BaMg₈Al₄ (No. 139) (reaction: uptake_O2) was studied in the RPA on a reaction (on r²SCAN's orbitals, with some energies from r²SCAN) (remark: from its rivals), where its −ΔE_RPA for O₂ uptake equals 12.27 eV per molecule. Within GW (G₀W₀@r²SCAN), Ga₁₆Ge₈OS₇ (No. 82) (start: r²SCAN) is found to have a calculated band-gap energy of 1.07 eV. Within an optimally tuned hybrid (PBE-based, with a spin-orbit correction), ScSbS₃ (No. 11) is found to have a calculated lowest direct band gap minus fundamental band gap from the optimally tuned hybrid of 0.37 eV. Within r²SCAN+rVV10, the (3 0 2) InSnBi surface (No. 62) is found to have a vacuum work function of 4.17 eV. CaPtGe (No. 62) was studied in r2SCAN, where its ρ_calc equals 8.69 g/cm3, its E_hull (compound itself excluded from the hull) equals -19 meV per atom, its cohesive energy equals 4.86 eV/atom and its DOS at EF equals 0.41 per eV per atom. Within HSE06, hexagonal Gd₂O₃ is found to have a calculated band-gap energy of 5.58 eV. As measured, Gd2O3 (Ia-3) has a band gap of 5.4 eV (at an unstated temperature). Interstitial aluminum (Alᵢ) in ordered Zr₀.₅Ti₀.₅O₂ (No. 18) was studied in the study of a defect (r²SCAN, against HSE06's band edges, with one trapped carrier's self-interaction removed), where its defect formation enthalpy at mid-gap EF under the growth conditions most favourable to the defect equals -4.09 eV and its interstitial E_f at EF = Eg/2 (elemental chemical potential) equals -6.36 eV. InGaBi2 (I-42d) was studied in r²SCAN+rVV10, where its elongation of the equilibrium morphology equals 1, its flatness of the crystal's equilibrium form equals 1.023, its area fraction of the dominant facet family in the Wulff shape equals 47 %, its surface energy weighted by Wulff facet area fractions equals 0.48 J m⁻², its ΔEf (5 nm particle) equals 0.118 eV/atom and its Wadell sphericity of the Wulff polyhedron equals 0.94. Zn₃BeO₄ (No. 121) was studied in r²SCAN+rVV10, where its heat of formation equals -1.97 eV/atom. Within r2SCAN, Fe₁₄InSn (No. 123) is found to have a minimum site-exchange energy of two unlike atoms of -0.45 eV. Ti₃PtN (No. 63) was studied in r2SCAN, where its shear elastic modulus equals 96 GPa and its modulus of elasticity in tension equals 250 GPa. ordered Mg₀.₂₅Hg₀.₂₅Zn₀.₅Se (No. 121) was studied in HSE06+D3, where its atomic volume equals 24.3 Å³ per atom. Within r2SCAN, Zr4MnCu (I422) is found to have a highest magnetic moment on any atom of 3.23 μB, a saturation magnetisation μ_0M_s of 0.00 T, a magnitude of the spin polarisation of the Fermi-level density of states of 0.00 % and an energy of the lowest non-ferromagnetic order relative to the ferromagnetic state of -22 meV per magnetic atom. Li₂Pd₂H (No. 123) was studied in r2SCAN, where its ρ_calc equals 6.58 g/cm3, its E_hull (compound itself excluded from the hull) equals 33 meV per atom, its cohesive energy equals 3.13 eV/atom and its DOS at EF equals 0.27 per eV per atom. Within HSE06, Sr3Er2O5Br2 (I4/mmm) (remark: 4f levels left out) is found to have a calculated band-gap energy of 4.83 eV. Interstitial sodium (Naᵢ) in Cs₂SiS₃ (No. 12) was studied in r²SCAN, against HSE06's band edges, where its donor CTL below the CB minimum equals 1.24 eV and its distance of the deepest charge transition level from the closer band edge equals 1.24 eV. Within HSE06, Mg31ZrC48 (Cm) is found to have a calculated band-gap energy of 0.76 eV. Within r²SCAN+U, TiV₃O₉ (No. 14) is found to have a shear elastic modulus of 44 GPa and a modulus of elasticity in tension of 107 GPa. BaSc₂F₈ (No. 5) was studied in r²SCAN+rVV10, where its atomic volume equals 14.5 Å³ per atom. the (0 1 0) monoclinic Gd₂Mo₃O₁₂ surface was studied in r²SCAN+U+rVV10, where its VBM depth below vacuum equals 7.97 eV. Within r2SCAN, NbAu (No. 67) is found to have a ρ_calc of 13.63 g/cm3, an E_hull (compound itself excluded from the hull) of 39 meV per atom, a cohesive energy of 5.04 eV/atom and a DOS at EF of 0.64 per eV per atom. MgGeTeO₆ (No. 163) was studied in HSE06, where its calculated minimum direct band gap equals 5.00 eV, its bandgap calculated with spin–orbit coupling (SOC) equals 4.89 eV, its ρ_calc equals 5.47 g/cm3 and its E_hull (compound itself excluded from the hull) equals -10 meV per atom. Rb6Co2O7 (P21/c) was studied in r²SCAN+U, where its heat of formation equals -1.42 eV/atom. UTaC₂ (No. 141) was studied in r²SCAN+rVV10, where its atomic volume equals 12.9 Å³ per atom. CaGa2S4 (Imma) was studied in r2SCAN, where its ρ_calc equals 3.47 g/cm3, its E_hull (compound itself excluded from the hull) equals 229 meV per atom and its cohesive energy equals 3.87 eV/atom. Within r2SCAN, rocksalt KCl (No. 225) is found to have an atomic volume of 31.1 Å³ per atom. Experimentally, it has a volume of 31.08 Å³/atom (298 K, diffraction). Within r2SCAN, the (130) surface of Hf3AlN (Cmcm) is found to have a vacuum work function of 3.94 eV. the (1 0 2̄) FeAlO₄ surface (No. 14) was studied in r2SCAN, where its surface energy per unit area equals 1.79 J m⁻². Within r2SCAN, YAG (Y₃Al₅O₁₂) (No. 230) is found to have a shear elastic modulus of 113 GPa and a modulus of elasticity in tension of 283 GPa. In experiments on it, the shear modulus is 113 GPa and the Young's modulus is 283.6 GPa (ceramic). Within r2SCAN, PbYO (No. 129) is found to have a bulk modulus B of 73 GPa. Within r2SCAN, the (112̄0) Zr₅CuPb₃ surface (No. 193) is found to have a vacuum work function of 4.12 eV. In₂Se₂S (No. 109) was studied in HSEsol, where its calculated minimum direct band gap equals 2.30 eV, its bandgap calculated with spin–orbit coupling (SOC) equals 2.23 eV, its ρ_calc equals 4.23 g/cm3 and its E_hull (compound itself excluded from the hull) equals 51 meV per atom.